Calculated properties

CsSrIrH6 (F-43m) / HSE12 / computed band gap: 4.6 eV
Ba4AsSe2Cl (P2/m) / HSE06 / computed band gap: 1.2 eV
Ba2La2O2S3 (C2/m), on the lattice of Sr2La2O2S3 / LDA / computed band gap: 2.0 eV
SrAlGaB2O7 (R3), -1.5% biaxial strain in the (0001) plane / r²SCAN0 / computed band gap: 7.2 eV
AlBiSe (P21/m), +2.4% uniaxial strain along [010], other dimensions held / rVV10 / computed band gap: 0.7 eV
Sc4Nb3Se (Cmmm) / HISS / computed band gap: 0.0 eV
Y2ScInN4 (I4/mmm) / r2SCAN / computed band gap: 1.0 eV
Cd2SSe (I-42d) / HSEsol / computed band gap: 1.6 eV
Co2MnNiB2 (Fmm2), +1.5% shear strain between [001] and [100] / HSE06 / computed band gap: 0.0 eV
Al3GaN2As2 (Amm2) / HISS / computed band gap: 0.0 eV
TaNb3Ru4 (Imm2) / SCAN / computed band gap: 0.0 eV
Hf2TiS2Se4 (P-3m1) / HSE06+D3(BJ) / computed band gap: 0.4 eV
Al4PAsSb2 (P-4m2) / HSE06 / computed band gap: 1.3 eV
VSe (P6_3/mmc) / HSE06 (remark: not the ground state; doubtful) / computed band gap: 1.3 eV
BaPb3S4 (Cmmm) / SCAN / computed band gap: 1.2 eV
Hf2TiS6 (P-3m1), +2% biaxial strain in the (0001) plane, other dimensions held / revTPSS / computed band gap: 0.6 eV
La2AlSi (Pmc2_1) / HSEsol+SOC / computed band gap: 0.0 eV
Sr2RuAlO6 (Fm-3m), +1.5% biaxial strain in the (001) plane / HSE12s (remark: not the ground state) / computed band gap: 2.3 eV
Al2B3As3Sb2 (Imm2) / HISS (remark: doubtful) / computed band gap: 0.4 eV
La2AgGa3 (P3m1) / HSE06 / computed band gap: 0.0 eV
CaNa2SiSTe3 (Cm), on the lattice of CaAg2SiSTe3 / DD-PBE0 / computed band gap: 2.8 eV
Al3BP3N (Pmm2) / HSE03+SOC / computed band gap: 0.9 eV
orthorhombic perovskite LaScO3, +1.2% uniaxial strain along [010] / vdW-DF3-opt1 / computed band gap: 4.0 eV [lab value: unstrained LaScO3 (Pnma): band gap = 6.0 eV (onset of optical conductivity)]
NaAlSe2S (Cm) / rSCAN / computed band gap: 0.4 eV
MgCdSSe (R3m), -2.25% biaxial strain in the (0001) plane, other dimensions held / HSE06 / computed band gap: 2.4 eV
IrSnTe (P2_1/c), -4.5% biaxial strain in the (001) plane, other dimensions held / HISS+SOC / computed band gap: 0.8 eV
RbK3Zn2As2H2 (Pm), -2.4% uniaxial strain along [001] / HSE06 / computed band gap: 2.4 eV
GaInB3As5 (Cm) / PBEsol (remark: doubtful: the gap is so narrow that the bands may be crossed or inverted) / computed band gap: 0.1 eV
Mg2PtRhCu4 (I4/mmm) / HSEsol / computed band gap: 0.0 eV
IrPdCuGa (F-43m), at 5 GPa / HSE12s / computed band gap: 0.0 eV
RbScGeCl6 (P312), -2.25% biaxial strain in the (10-10) plane, other dimensions held / DSH / computed band gap: 6.2 eV
cubic Hf3N4 (I-43d), +1.5% uniaxial strain along [110] / HSE06 / computed band gap: 1.9 eV [lab value: unstrained Hf3N4 (I-43d): band gap = 1.8 eV (at an unstated temperature, by x-ray absorption and emission)]